Simulation summary

Formula & Space group & Functional & Cell volume per atom [Å3/atom] & experimental value \\
\hline
AuBr & Fm-3m & r2SCAN+SOC & 23.6 & AuBr (I41/amd): volume 27.85 Å³/atom (diffraction) \\